Calculated properties

crystal, symmetry, system, expt., theory, result
fluorite-type H2Lu, -, P = 8 GPa, -, GGA-PBEsol, "density of states N(E) averaged over approximately EF ± 0.2 eV 0.183 states/eV per atom; avg. Fermi velocity vF 7.374 10⁵ m/s; free-carrier plasma energy averaged over all directions 5.317 eV; bulk resistivity × MFP, directional mean 13.10 10⁻¹⁶ Ω m²"
rock-salt SrTe, Fm-3m, -, smallest direct gap 3.6 eV (optical spectroscopy), HSE06@PBE, computed band gap 2.40 eV